DFT results

Q: What does AM05 give for NiCo3 [No. 166] (-3% biaxial strain parallel to (0001))?
A: The electronic density of states near the Fermi level (within about 0.2 eV) is 1.040 states/eV per atom, the Fermi-surface average of vF is 3.243 10⁵ m/s, the spin polarization near the Fermi level is -63.13 %, the max. atomic spin moment ms is 1.532 μB, the E_strained − E_unstrained is 34.43 meV/atom and the mean in-plane stress σ∥ (positive = tensile) is -19.41 GPa.

Task: estimate the HSE06+D3 result for In2Al5GaTe4S4 [Cm] (+2.4% biaxial strain in the (100) plane).
Answer: longest Ga–neighbour distance in the first coordination sphere 2.519 Å and strain perpendicular to the (100) plane -1.774 %

Task: estimate the PBEsol result for SnZnAg2S2Te2 [No. 39].
Answer: atomic volume 26.4 Å3/atom

Task: estimate the PET-OMAD-S (machine-learned potential) result for ZnIr4Ca2Si3 [No. 115].
Answer: minimum optical phonon frequency ω_min at the Γ point (imaginary modes negative) 56.79 cm-1

Task: estimate the HSE06 result for GaHg2NaS4 [No. 121].
Answer: theoretical VBM–CBM gap 1.76 eV

Task: estimate the r2SCAN result for Sn2PdNi2 [No. 156] (+1% biaxial strain parallel to (0001)).
Answer: lattice parameter a 4.270 Å, c 5.238 Å, density 9.259 g cm⁻³, mean nearest-neighbor separation 2.549 Å, smallest first-neighbour distance of tin 2.469 Å and longest Sn–neighbour distance in the first coordination sphere 2.885 Å

Q: What does PBEsol+D3(BJ) give for CO2 [No. 62]?
A: The mh* (harmonic average over directions) is 3.772 m_e.

Task: estimate the SOGGA result for alpha-NiMoO4 [C2/m] (+2.4% biaxial strain in the (001) plane).
Answer: max. atomic spin moment ms 1.544 μB
Experimentally, unstrained NiMoO4 (C2/m) has an ordered moment of 1.62 μB (for Ni, 1.5 K, neutron powder diffraction).

Task: estimate the r2SCAN result for AlSiSb [No. 156] (-1.5% biaxial strain parallel to (11-20)).
Answer: atomic volume 25.8 Å3/atom

Task: estimate the r2SCAN result for PbW3 [No. 223] (+0.5% biaxial strain parallel to (111)).
Answer: atomic volume 17.4 Å3/atom

Task: estimate the r2SCAN+D3(BJ) result for Pt2SnO6 [No. 12] (sheared by +3% between the [001] and [010] axes).
Answer: mh* (harmonic average over directions) 2.243 m_e, E_strained − E_unstrained 2.210 meV/atom and τ 1.934 GPa

Q: What does r2SCAN give for Mo3Ti [No. 225] ((111) in-plane biaxial strain of +3%, no out-of-plane cell relaxation)?
A: The mean nearest-neighbor separation is 2.725 Å, the smallest first-neighbour distance of titanium is 2.730 Å and the longest Ti–neighbour distance in the first coordination sphere is 2.798 Å.

Q: What does PBEsol+DMFT give for Ga2CuFe [No. 123]?
A: The theoretical VBM–CBM gap is 0.00 eV.

Q: What does HSE06 give for AlIn3P4 [No. 166] (ε_[0001] = -3%, uniaxial)?
A: The electronic density of states near the Fermi level (within about 0.2 eV) is 0.337 states/eV per atom.

Q: What does LDA give for Ga4As3N [No. 221]?
A: The atomic volume is 16.4 Å3/atom.

Task: estimate the r2SCAN result for MgZrPdAg [F-43m].
Answer: electronic density of states near the Fermi level (within about 0.2 eV) 0.731 states/eV per atom, Fermi-surface average of vF 4.289 10⁵ m/s, VRH shear modulus G 32.85 GPa, Young's modulus E in the Hill approximation 90.04 GPa, elastic stiffness coefficient c11 146.3 GPa and elastic stiffness coefficient c12 100.5 GPa